DFT results

Calculations on a neutral titanium-on-tungsten antisite defect in TiNbWAl (F4̄3m, #216) (cell size N_atoms = 32) with r2SCAN meta-GGA yield a density of electronic states g(E) within roughly 0.4 eV on either side of the Fermi level of 0.626 states/eV per atom.
With r2SCAN meta-GGA, we obtain for Ag substituting for Ga in Pt5GaP (P4/mmm) (1 in 4) a substitution energy of 1.66 eV.
Calculations on germanium incorporated on the zinc sublattice in zinc-blende ZnSe (F4̄3m, #216) (1 of 16 replaced) with DD-RSH-CAM yield a theoretical largest eigenvalue gap in the neighborhood of the Fermi level of 1.927 eV and a theoretical gap between the highest occupied and lowest unoccupied levels of 1.927 eV. Experiment gives undoped ZnSe (F-43m) a band gap of 2.7 eV (bulk).
Calculations on alpha-Si₃N₄ with r²SCAN+D3(BJ)-ATM yield a theoretical largest eigenvalue gap in the neighborhood of the Fermi level of 5.344 eV and a theoretical gap between the highest occupied and lowest unoccupied levels of 5.344 eV. In experiments on it, the optical gap is 5.6 eV (powder, diffuse reflectance edge).
Calculations on cadmium incorporated on the gallium sublattice in SrPtGa (P6₃/mmc, #194) (1 of 8 replaced) with r²SCAN+SOC yield a substitution energy of 0.73 eV.
Calculations on aluminum incorporated on the cobalt sublattice in Co₂ZrSi₂ (I4/mmm, #139) (1 of 10 replaced) with r2SCAN meta-GGA yield a density of electronic states g(E) within roughly 0.4 eV on either side of the Fermi level of 0.505 states/eV per atom.
With BEEF-vdW, we obtain for Ga₂S₂Te (I4₁md, #109) a theoretical largest eigenvalue gap in the neighborhood of the Fermi level of 2.187 eV and a theoretical gap between the highest occupied and lowest unoccupied levels of 2.187 eV.
Calculations on bismuth incorporated on the niobium sublattice in D022 NbAl₃ (1 of 9 replaced) with OFR2 (remark: doubtful: it includes the strain energy of another functional's geometry) yield a substitution energy of 5.73 eV.
With r2SCAN meta-GGA, we obtain for the (110) surface plane of CsAlSe₂ (Ama2, #40) (film thickness 11.0 Å) (remark: doubtful: the cells may differ in a second way, such as a distortion that only some of them made, so their differences needn't come from the stated change) a conduction band minimum below the vacuum level of 2.48 eV.
Calculations on the (112̄0) surface plane of MgTiN₂ (R3̄m, #166) (film thickness 4.5 Å) with HSE06 hybrid DFT yield a theoretical lowest direct band-gap energy E_dir of 1.148 eV.
Calculations on manganese incorporated on the copper sublattice in Ni₂CuAl₃ (P4/mmm, #123) (1 of 4 replaced) with PBEsol+SOC (remark: doubtful) yield a total spin magnetic moment of the cell of 2.057 Bohr magnetons.
With HISS, we obtain for cobalt incorporated on the iridium sublattice in Ca₄Ir (Pm3̄m, #221) (1 of 8 replaced) a density of electronic states g(E) within roughly 0.4 eV on either side of the Fermi level of 0.497 states/eV per atom.
Calculations on cadmium incorporated on the aluminum sublattice (site 2 of 2) in La₉Al₃N₂ (P3̄m1, #164) (1 of 6 replaced) with HSE12s yield a density of electronic states g(E) within roughly 0.4 eV on either side of the Fermi level of 0.686 states/eV per atom.
Calculations on a neutral vacant tungsten site in Ti₂WCo (P4/mmm, #123) (32 atoms per supercell, pure elements as reference) with r²SCAN+rVV10 (remark: doubtful: it includes the strain energy of another functional's geometry) yield an energy of formation of 2.31 eV.
Calculations on a neutral vacant carbon site (site 2 of 3) in Si₆C₅Ge (C222, #21) (72 atoms per supercell, pure elements as reference) with r2SCAN meta-GGA yield an energy of formation of 2.81 eV.
Calculations on a neutral Te vacancy (site 2 of 3) in a sheet of Sb6STe8 (30-atom cell, from the pure elements) with DFT (PBEsol) yield an energy of formation of 1.60 eV.
Calculations on the (100) surface of CuGa2AsTe2 (I-4m2) (8.3 Å film) with HSE06 hybrid DFT yield a conduction band minimum below the vacuum level of 3.79 eV.
With r²SCAN+D3(BJ)+SOC, we obtain for antimony incorporated on the phosphorus sublattice in LiAuP₂ (C2/m, #12) (dopant: Sb, 8.33%) a theoretical largest eigenvalue gap in the neighborhood of the Fermi level of 0.392 eV and a theoretical gap between the highest occupied and lowest unoccupied levels of 0.392 eV.
Calculations on a neutral Se vacancy (site 7 of 7) in WMo3SSe7 (Pm) (24-atom cell) with rVV10 yield a theoretical largest eigenvalue gap in the neighborhood of the Fermi level of 0.268 eV and a theoretical gap between the highest occupied and lowest unoccupied levels of 0.268 eV.
With HSE06 hybrid DFT, we obtain for the (10-10) surface of Nb2PtAl3 (P63/mmc) (13.5 Å film) a density of electronic states g(E) within roughly 0.2 eV on either side of the Fermi level of 0.344 states/eV per atom.
With BEEF-vdW, we obtain for Ta substituting for Ti in TiNb2Mo5 (I4/mmm) (1 in 4) a density of electronic states g(E) within roughly 0.4 eV on either side of the Fermi level of 0.746 states/eV per atom.
Calculations on the (010) surface plane of ZrTaC₂ (C2/m, #12) (film thickness 8.0 Å) with DFT (PBEsol) yield a γ_surf of 3.52 J/m2.
With r2SCAN meta-GGA, we obtain for the (100) surface plane of VBiO₃ (Pnma, #62) (film thickness 8.4 Å) a γ_surf of 0.97 J/m2.
Calculations on the (001) surface of BaIr4Si4 (I4/m) (4.1 Å film) with DFT-LDA (remark: doubtful: it includes the strain energy of another functional's geometry) yield a γ_surf of 1.91 J/m2.